Calculated properties

crystal; space group; case; functional; remark; result; lab value
tetragonal Li5PO; #123; -; PBEsol+D3(BJ); doubtful; "orientationally averaged electronic relative permittivity ε_r,∞ 5.396; orientationally averaged refractive index in the long-wavelength limit 2.323"; -
defect chalcopyrite manganese gallium selenide; -; biaxially strained by -3.6% in the (001) plane, cell otherwise fixed; PBEsol; -; "max. atomic spin moment m_s 4.100 μB; strain energy per atom 17.02 meV/atom; mean in-plane stress σ_∥ (positive = tensile) -3.446 GPa"; unstrained MnGa2Se4 (I-4): ordered moment 4.8 μB (for Mn, neutron powder diffraction at 4.2 and 3 K)
orthorhombic YNi4Si; #65; -; r2SCAN; -; mean atomic volume 13.3 Å³ per atom; -
tetragonal ScHfTaO6; #102; uniaxially strained by +4.5% along [100], zero transverse strain; PBEsol; -; "strain energy per atom 19.50 meV/atom; uniaxial tensile stress (negative in compression) 11.28 GPa"; -
Ruddlesden-Popper Ba2ZrO4; I4/mmm; at 6 GPa; r²SCAN+D3(BJ); without LO-TO splitting; maximum zone-center phonon frequency (no LO-TO splitting) 574 cm^-1; -
tetragonal WRhCu2; #123; -; r2SCAN; -; "ρλ figure of merit for basal-plane transport 5.910 10⁻¹⁶ Ω m²; product of resistivity and electron mean free path along the c direction 12.95 10⁻¹⁶ Ω m²"; -
In5GaP4Sb2; C222; +0.5% uniaxial strain along [010]; r2SCAN; without LO-TO splitting; maximum zone-center phonon frequency (no LO-TO splitting) 327 cm^-1; -
trigonal copper germanium sulfide; #157; same cell size and shape as Cu2GeSe3; SOGGA; doubtful: a control may not isolate what it is meant to, or may not be quite as described; density of states N(E) averaged over approximately E_F ± 0.4 eV 0.510 states/eV per atom; -
tetragonal CsMg4PAs2; #123; pressurized to 4.5 GPa; PBEsol; -; mean atomic volume 22.8 Å³ per atom; -
monoclinic ordered AsSeBr0.75Cl0.25; #8; -; rVV10; -; formation enthalpy -0.44 eV/atom; -
cubic AgNi; #221; -; LDA; -; formation enthalpy 0.29 eV/atom; -
orthorhombic Y6Zn3AlGa2; #71; +1.2% uniaxial strain parallel to [001]; HISS; -; mean atomic volume 23.1 Å³ per atom; -
trigonal Si6Ge5C; #157; -; HSE06; -; theoretical VBM–CBM gap 0.70 eV; -
VFe2; Immm; -; PBEsol; doubtful; "Voigt-Reuss-Hill Poisson ratio ν_VRH 0.303; polycrystalline longitudinal elastic wave velocity v_l 6.572 km/s; speed of sound (shear waves, polycrystal) 3.492 km/s; Debye temperature Θ_D from the average sound velocity 516.0 K"; -
orthorhombic TiNbPtAl5; #25; -; PBEsol; -; mean atomic volume 15.5 Å³ per atom; -
Na2AgCl3; Immm; +1% biaxial strain in the (001) plane; HSE06; -; "longest Cl–X distance (X = first-shell neighbor) 2.843 Å; lattice strain Δd/d_0 of the (001) planes -0.891 %"; -